Calculated properties

CAM-B3LYP run on orthorhombic N8Si5Sr2 (space group Pmn2_1), single point on the r2SCAN geometry finished: calculated smallest valence-to-conduction band separation at the same k-point = 7.54 eV [measured: optical gap = 4.4 eV (approximate, reflection spectrum)]
LC-ωPBE run on marcasite-type As2Ru, single point on the r2SCAN geometry finished: calculated smallest valence-to-conduction band separation at the same k-point = 5.76 eV
PBE0 run on monoclinic BLiO3Sr (space group P2_1/c), single point on the r2SCAN geometry finished: calculated smallest valence-to-conduction band separation at the same k-point = 7.23 eV
mTASK run on orthorhombic BaOSZn (space group Cmcm), single point on the r2SCAN geometry finished: calculated smallest valence-to-conduction band separation at the same k-point = 4.10 eV
HSEsol run on cubic B6Ba (space group Pm-3m) finished: calculated smallest valence-to-conduction band separation at the same k-point = 0.28 eV
B3LYP run on delafossite AgInO2 finished: calculated smallest valence-to-conduction band separation at the same k-point = 2.72 eV [measured: smallest direct gap = 3.0 eV (3-layer polytype, powder, diffuse reflectance)]
PBEsol run on cubic F3Sc finished: calculated smallest valence-to-conduction band separation at the same k-point = 6.79 eV
mBJ run on trigonal SSeZr (space group P3m1), geometry optimized at the r²SCAN+rVV10 level finished: calculated smallest valence-to-conduction band separation at the same k-point = 1.64 eV